DFT results

Within DFT-PBEsol, Cu2SiS2Te (space group Imm2) (at 4 GPa) (remark: doubtful) is found to have a total (electronic + ionic) dielectric constant of 12. Within DFT-PBEsol, AuAsO2 (space group P21/m) (-0.8% biaxial strain in the (001) plane) is found to have a total (electronic + ionic) dielectric constant of 24. BaSb2Al2O7 (space group R32) (-2.4% uniaxial strain along [11-20]) was studied in DFT (r2SCAN), where its total (electronic + ionic) dielectric constant equals 8. Within DFT (r2SCAN), Ta2O5 (space group Fdd2) (on the lattice of V2O5) is found to have a total (electronic + ionic) dielectric constant of 32. When unstrained Ta2O5 (phase not stated) is measured, the static permittivity is 25 (bulk material). Within DFT-PBEsol, scheelite-type HfSiO4 (space group I41/a) (-1.2% biaxial strain in the (110) plane) is found to have a total (electronic + ionic) dielectric constant of 15. In the lab, unstrained HfSiO4 (I41/amd) shows a static permittivity of 9.71 (powder, LCR meter at 1 MHz). In2SeS (space group P2/m) was studied in DFT-PBEsol (remark: doubtful: it relaxed to a cell whose proportions differ from the given one's by over 8%), where its total (electronic + ionic) dielectric constant equals 22. Within DFT-PBEsol, B2Al2PAs3 (space group Cm) (remark: doubtful) is found to have a total (electronic + ionic) dielectric constant of 12. Lu3TaO7 (space group C2221) was studied in DFT-PBEsol, where its total (electronic + ionic) dielectric constant equals 23.